DFT results

formula; space group; functional; result; experiment
O5PTa; P4/nmm, no. 129; MACE-MPA-0 (machine-learned potential); "Voigt–Reuss–Hill shear modulus 68.69 GPa; polycrystalline Young's modulus (Hill) 173.3 GPa; elastic constant C11 311.2 GPa; elastic constant C12 53.42 GPa; elastic constant C13 59.81 GPa; elastic constant C33 165.1 GPa"; -
NbPd12Al3; P4/mmm; SevenNet-0 (machine-learned potential); "Voigt–Reuss–Hill shear modulus 37.42 GPa; polycrystalline Young's modulus (Hill) 104.1 GPa; elastic constant C11 193.2 GPa; elastic constant C12 145.4 GPa; elastic constant C13 141.6 GPa; elastic constant C33 190.1 GPa"; -
Nb4CoAs; P4/mcc; SevenNet-l3i5 (machine-learned potential); "Voigt–Reuss–Hill shear modulus 27.83 GPa; polycrystalline Young's modulus (Hill) 79.97 GPa; elastic constant C11 221.1 GPa; elastic constant C12 196.2 GPa; elastic constant C13 191.2 GPa; elastic constant C33 323.0 GPa"; -
Nb3Si2; P4/mbm, no. 127; PET-OMAD-S (machine-learned potential); "Voigt–Reuss–Hill shear modulus 93.66 GPa; polycrystalline Young's modulus (Hill) 238.1 GPa; elastic constant C11 298.8 GPa; elastic constant C12 126.1 GPa; elastic constant C13 116.3 GPa; elastic constant C33 252.0 GPa"; -
thallous nitrite; P3_121, no. 152; r2SCAN; "Voigt–Reuss–Hill shear modulus 10.23 GPa; polycrystalline Young's modulus (Hill) 27.27 GPa; elastic constant C11 41.35 GPa; elastic constant C12 20.08 GPa; elastic constant C13 19.17 GPa; elastic constant C33 44.58 GPa"; -
TaNi; P4/nmm; MACE-MPA-0 (machine-learned potential); "Voigt–Reuss–Hill shear modulus 66.22 GPa; polycrystalline Young's modulus (Hill) 175.0 GPa; elastic constant C11 204.5 GPa; elastic constant C12 140.1 GPa; elastic constant C13 129.4 GPa; elastic constant C33 274.6 GPa"; -
CoFe4GeMn6; Amm2, no. 38; PET-OMat-S (machine-learned potential); "Voigt–Reuss–Hill shear modulus 79.34 GPa; polycrystalline Young's modulus (Hill) 205.3 GPa; highest phonon frequency at q = 0 for the cell used in the calculation 309.3 cm-1; mixing energy relative to Mn6Co5Ge and Mn6Fe5Ge in the Cmmm structure 0.063 meV per atom; νH 0.294; speed of sound (longitudinal, polycrystalline) 5.775 km/s"; -
AuInTe2; P21; PET-MAD-S 1.6+D3(BJ) (machine-learned potential); "Voigt–Reuss–Hill shear modulus 13.56 GPa; polycrystalline Young's modulus (Hill) 36.64 GPa; νH 0.351; speed of sound (longitudinal, polycrystalline) 2.691 km/s; S-wave velocity of the polycrystalline material 1.289 km/s; θD^el 140.7 K"; -
CdMgS3Zn; Cm, no. 8; SevenNet-0 (machine-learned potential); "Voigt–Reuss–Hill shear modulus 21.47 GPa; polycrystalline Young's modulus (Hill) 57.30 GPa; νH 0.334"; -
Ba5Ga; P4/mmm, no. 123; PET-MAD-S 1.6 (machine-learned potential); "Voigt–Reuss–Hill shear modulus 7.60 GPa; polycrystalline Young's modulus (Hill) 18.48 GPa; elastic constant C11 28.98 GPa; elastic constant C12 -0.67 GPa; elastic constant C13 6.57 GPa; elastic constant C33 15.60 GPa"; -
Ge4O3Se5; P1, no. 1; MACE-MPA-0 (machine-learned potential); "Voigt–Reuss–Hill shear modulus 13.23 GPa; polycrystalline Young's modulus (Hill) 32.27 GPa; highest phonon frequency at q = 0 for the cell used in the calculation 706.5 cm-1; νH 0.219; speed of sound (longitudinal, polycrystalline) 2.956 km/s; S-wave velocity of the polycrystalline material 1.772 km/s"; -
C8N4H24BrCl; P2_1, no. 4; MACE-MPA-0 (machine-learned potential); "Voigt–Reuss–Hill shear modulus 3.04 GPa; polycrystalline Young's modulus (Hill) 8.26 GPa; highest phonon frequency at q = 0 for the cell used in the calculation 3241 cm-1; νH 0.359; speed of sound (longitudinal, polycrystalline) 3.336 km/s; S-wave velocity of the polycrystalline material 1.563 km/s"; -
Ag3As2CsRb2; R-3m, no. 166; PET-OMat-S (machine-learned potential); "Voigt–Reuss–Hill shear modulus 6.80 GPa; polycrystalline Young's modulus (Hill) 18.05 GPa; elastic constant C11 25.02 GPa; elastic constant C12 9.14 GPa; elastic constant C13 14.73 GPa; elastic constant C33 34.78 GPa"; -
cubic perovskite barium zirconium oxide; -; PBEsol; "Voigt–Reuss–Hill shear modulus 98.24 GPa; polycrystalline Young's modulus (Hill) 245.5 GPa; elastic constant C11 325.5 GPa; elastic constant C12 82.29 GPa; elastic constant C44 85.14 GPa; νH 0.249"; shear modulus = 97.2 GPa (polycrystal, 96% dense, 298 K), Young's modulus = 243 GPa, Poisson's ratio = 0.31
Ga8TeSe3S4; Cm; MACE-MPA-0+D3(BJ) (machine-learned potential); "Voigt–Reuss–Hill shear modulus 21.75 GPa; polycrystalline Young's modulus (Hill) 54.48 GPa; νH 0.252"; -
Al5Co2Ni; R-3m, no. 166; EAM (force field); "Voigt–Reuss–Hill shear modulus 34.55 GPa; polycrystalline Young's modulus (Hill) 89.93 GPa; elastic constant C11 139.8 GPa; elastic constant C12 62.79 GPa; elastic constant C13 48.38 GPa; elastic constant C33 96.59 GPa"; -